[HSE06] RbSrSb(100) slab [P4/nmm], film thickness 5.6 Å: E_vac − E_VBM = 2.63 eV
[r²SCAN+D3(BJ)-ATM] CaMgLa2(110) slab [P4/mmm], film thickness 11.3 Å: specific surface energy = 0.79 J/m²
[PBEsol] B4Si4Ge4AsP3 [P-4]: energy of mixing ΔE_mix (reference states: BSiGeAs and BSiGeP, both in space group P-4) = 6.527 meV atom⁻¹
[HSE03] Ag2CdP2S6 [C2/c], 2D slab, layer number N = 1: E_vac − E_VBM = 6.62 eV
[optB88-vdW] Zr6Sc2Si [Immm]: electronic density of states near the Fermi level (within about 0.4 eV) = 1.216 states/eV per atom
[r²SCAN+D3(BJ)] RhAsS(001) slab [P2_13], film thickness 14.4 Å: specific surface energy = 1.54 J/m²
[PET-OMAD-S (machine-learned potential)] Zr4AsN3 [Pm-3m]: G_VRH = 103.0 GPa, Hill Young's modulus E_H = 261.6 GPa, max. Γ phonon freq. (computed cell) = 447.6 1/cm, polycrystalline Poisson's ratio ν (Hill average) = 0.270, longitudinal wave velocity of the polycrystalline aggregate = 6.773 km s⁻¹, polycrystalline shear wave velocity = 3.802 km s⁻¹
[revM11] BaCaLaNbO6 [Cm]: theoretical band gap E_g = 10.76 eV
[r²SCAN+rVV10] trirutile MgTa2O6: theoretical max. energy gap near E_F = 3.410 eV, theoretical energy gap between occupied and unoccupied states = 3.410 eV; vs measured: band gap 4.28 eV (absorption edge in optical transmission)
[HSE06] L12 MnPd3 [Pm-3m], neutral point defect Pd_Mn, 32-site supercell, μ_Mn at the Mn-rich limit (remark: doubtful: it includes the strain energy of another functional's geometry): defect formation energy = 2.22 eV
[PBEsol] HfTi2C3 [I4/mmm], (100) surface, 9.4 Å film: work function Φ = 3.76 eV
[r²SCAN] Ag8Cu(0001) slab [P-31m], film thickness 13.9 Å: specific surface energy = 0.93 J/m²
[MACE-MPA-0 (machine-learned potential)] Ba4SbTe2Cl(100) slab [I4/mmm], film thickness 3.4 Å: specific surface energy = 0.31 J/m²
[r²SCAN] polar orthorhombic ZrO2(110) slab, film thickness 7.3 Å: E_vac − E_VBM = 6.01 eV
[r²SCAN+rVV10] Ti3V2C5(010) slab [C2/m], film thickness 6.3 Å: specific surface energy = 1.83 J/m²
[HISS+SOC] CuSe2Cl [P2_1/c]: m_e* = 0.78 m_0
[MACE-MPA-0 (machine-learned potential)] YRh2PtB [P2/m], point defect Zr_Y, 1 of 6 replaced: energy of substitution = 0.45 eV
[r²SCAN] BaMgCu(100) slab [P4/nmm], film thickness 10.8 Å: work function Φ = 2.85 eV
[r²SCAN+rVV10] InSiTe3 [P-31m], Nb substituting for Si, 1 in 6: lattice parameter a = 7.141 Å, cell parameter along the c axis = 6.912 Å, mean dopant-site bond length (CN = 4) = 2.661 Å, ΔV_atom/V_atom = -2.761 %
[SevenNet-0+D3(BJ) (machine-learned potential)] MgCdO2(001) slab [Pmmn], film thickness 12.8 Å: specific surface energy = 1.48 J/m²
[r²SCAN] Fe7Co(100) slab [I4/mmm], film thickness 9.9 Å: electronic density of states near the Fermi level (within about 0.2 eV) = 0.722 states/eV per atom, largest single-site spin moment (m_max) = 3.008 μ_B
[r²SCAN] Hf4InGeN2 [P-6m2], neutral point defect V_In, 32-atom host supercell: average nearest-neighbor outward relaxation at the defect site = -0.016 Å, largest displacement magnitude among host-lattice atoms = 0.086 Å
[HISS] Hf6NO(11-20) slab [R-3], film thickness 11.0 Å (remark: doubtful: it includes the strain energy of another functional's geometry): specific surface energy = 2.85 J/m²
[r²SCAN+D3(BJ)-ATM] KScTi2O6 [C2/c]: m_e* = 1.84 m_0
[r²SCAN] Sn2Pb3Se5S [C2/m]: mean bond length at the Sn site for 6-fold coordination = 2.910 Å, mean bond length at the Pb site for 6-fold coordination = 3.011 Å
[PBEsol] IrRu3Pt2Ni2Si8 [Cm]: electronic density of states near the Fermi level (within about 0.4 eV) = 0.424 states/eV per atom, energy of mixing ΔE_mix (reference states: Ir2PtNiSi4 and Ru2PtNiSi4, both in space group Amm2) = -5.858 meV atom⁻¹
[HSE06] CaIrSn(10-10) slab [P-62m], film thickness 18.6 Å: theoretical band gap E_g = 0.00 eV
[r²SCAN+rVV10] Zr3TiSeTe7 [P3m1] (remark: doubtful: the k-mesh, or the interpolation on it, may be too coarse): electronic density of states near the Fermi level (within about 0.4 eV) = 0.370 states/eV per atom
[HSE06] CuAu-type NiPt, point defect Na_Ni, 1 of 16 replaced (remark: doubtful: it includes the strain energy of another functional's geometry): energy of substitution = 1.05 eV
[r²SCAN] U3As4 [I-43d], Y substituting for U, 1 in 12: energy of substitution = -1.04 eV
[PBEsol] Pt2AuAg3(0001) slab [P-3m1], film thickness 21.2 Å: work function Φ = 5.01 eV
[r²SCAN+SOC] NbAu2 [Cmcm]: electronic density of states near the Fermi level (within about 0.2 eV) = 0.495 states/eV per atom